With HSE06 hybrid DFT, we obtain for a neutral missing Sr atom in rhombohedral O$_{6}$RuScSr$_{2}$ (No. 148) (30-atom host supercell) (remark: not the ground state) a computed widest gap in the density of states around E$_{F}$ of 0.504 eV, a computed energy separation between the highest filled and lowest empty states of 0.000 eV, a net spin magnetisation per cell of 7 μ_B and a highest spin moment of any atom of 1.786 μ_B. Calculations on a neutral missing O atom (site 4 of 4) in monoclinic GeHf$_{3}$O$_{8}$ (No. 10) (24-atom host supercell) with HSE06 hybrid DFT yield a computed widest gap in the density of states around E$_{F}$ of 2.835 eV and a computed energy separation between the highest filled and lowest empty states of 0.975 eV. With DD-r2SCANH, we obtain for triclinic K$_{2}$Sb$_{2}$SeTe$_{3}$ (No. 1) a computed widest gap in the density of states around E$_{F}$ of 1.867 eV and a computed energy separation between the highest filled and lowest empty states of 1.867 eV. Calculations on a neutral missing As atom (site 1 of 2) in triclinic As$_{2}$Ga$_{6}$NP$_{3}$ (No. 1) (24-atom host supercell) with N12 yield a computed widest gap in the density of states around E$_{F}$ of 0.210 eV and a computed energy separation between the highest filled and lowest empty states of 0.000 eV. With rVV10, we obtain for Ca incorporated on the Ag sublattice in monoclinic AgCNO (No. 11) (1 in every 8 substituted) a computed widest gap in the density of states around E$_{F}$ of 1.204 eV and a computed energy separation between the highest filled and lowest empty states of 0.082 eV. With WC, we obtain for monoclinic CaO$_{6}$Sr$_{2}$W (No. 14) a computed widest gap in the density of states around E$_{F}$ of 3.087 eV and a computed energy separation between the highest filled and lowest empty states of 3.087 eV. As measured, CaO6Sr2W (P21/c) has an optical gap of 3.6 eV (at room temperature, from the onset of optical absorption). Calculations on a neutral missing Zn atom (site 4 of 7) in trigonal CdS$_{6}$Se$_{2}$Zn$_{7}$ (No. 156) (48-atom host supercell) with DD-r2SCANH yield a computed widest gap in the density of states around E$_{F}$ of 2.077 eV and a computed energy separation between the highest filled and lowest empty states of 0.000 eV. With DFT-LDA, we obtain for N incorporated on the O sublattice (site 3 of 3) in triclinic CuO$_{3}$Ti (No. 2) (1 in every 18 substituted) a computed widest gap in the density of states around E$_{F}$ of 1.390 eV and a computed energy separation between the highest filled and lowest empty states of 0.000 eV. With RS-DDH+SOC, we obtain for orthorhombic AlIn$_{2}$N$_{7}$Sc$_{4}$ (No. 44) a computed widest gap in the density of states around E$_{F}$ of 2.268 eV and a computed energy separation between the highest filled and lowest empty states of 2.268 eV. With HSE06 hybrid DFT, we obtain for Ruddlesden–Popper Sr3Ti2O7 (I4/mmm) a computed widest gap in the density of states around E$_{F}$ of 3.414 eV and a computed energy separation between the highest filled and lowest empty states of 3.414 eV. Experimentally, Sr3Ti2O7 (I4/mmm) has a band gap of 3.44 eV (powder, 295 K, diffuse reflectance). With DFT (PBEsol), we obtain for Cd substituting for Ge (site 2 of 3) in CaGeO3 wollastonite (P-1) (1 in 6) a computed widest gap in the density of states around E$_{F}$ of 2.596 eV and a computed energy separation between the highest filled and lowest empty states of 0.000 eV. Calculations on the neutral N self-interstitial in orthorhombic In$_{3}$N$_{8}$Sc$_{5}$ (No. 42) (48-atom host supercell) with r2SCAN+D3(BJ)-ATM (remark: doubtful) yield a computed widest gap in the density of states around E$_{F}$ of 0.758 eV. Calculations on Sb incorporated on the Te sublattice (10-fold site) in orthorhombic La$_{2}$STe$_{2}$ (No. 36) (1 in every 12 substituted) with r2SCAN meta-GGA yield a computed widest gap in the density of states around E$_{F}$ of 0.637 eV and a computed energy separation between the highest filled and lowest empty states of 0.637 eV. Calculations on triclinic ClINbSe$_{2}$ (No. 2) with DD-r2SCANH yield a computed widest gap in the density of states around E$_{F}$ of 2.110 eV and a computed energy separation between the highest filled and lowest empty states of 2.110 eV. Calculations on Te substituting for As in a sheet of AsP3 (1 in 12) with HSE06 hybrid DFT yield a computed widest gap in the density of states around E$_{F}$ of 1.315 eV, a computed energy separation between the highest filled and lowest empty states of 1.315 eV, a net spin magnetisation per cell of 1 μ_B and a highest spin moment of any atom of 0.343 μ_B. With N12, we obtain for Al incorporated on the Zn sublattice (site 1 of 2) in orthorhombic Cd$_{2}$O$_{5}$Zn$_{3}$ (No. 44) (1 in every 9 substituted) a computed widest gap in the density of states around E$_{F}$ of 0.424 eV and a computed energy separation between the highest filled and lowest empty states of 0.000 eV. When Cd0.4Zn0.6O (alloy, wurtzite, P63mc) is measured, the optical gap is 2.95 eV (direct, electrodeposited polycrystalline film, optical transmission).